1. antifluorite Be2C: r2SCAN calculated Eg (direct) 4.65 eV
2. NbRe2Sb (space group Fm-3m): r2SCAN+rVV10 formation energy per atom 0.16 eV atom⁻¹
3. Rb34Sr7S24 (space group No. 1): r2SCAN formation energy per atom -1.44 eV atom⁻¹
4. CsCuF4 (space group No. 123): r2SCAN ρ 4.79 g cm⁻³, energy above the convex hull of competing phases -20 meV per atom, crystal binding energy relative to isolated atoms 3.55 eV atom⁻¹
5. Rb3DyF6 (space group Fm-3m): r2SCAN (remark: 4f moments left out) net magnetic moment μ 0.00 μ_B/atom
6. Al2Se3 (space group Cc): HSEsol formation energy per atom -0.98 eV atom⁻¹; vs lab value: formation enthalpy -566.8 kJ/mol, or -1.175 eV/atom (powder, 298 K, tabulated standard enthalpy of formation)
7. CdFe2F6 (space group No. 12): PBE ρ 4.66 g cm⁻³, energy above the convex hull of competing phases 21 meV per atom, crystal binding energy relative to isolated atoms 3.95 eV atom⁻¹
8. HfRuAl (space group No. 62): r2SCAN formation energy per atom -0.66 eV atom⁻¹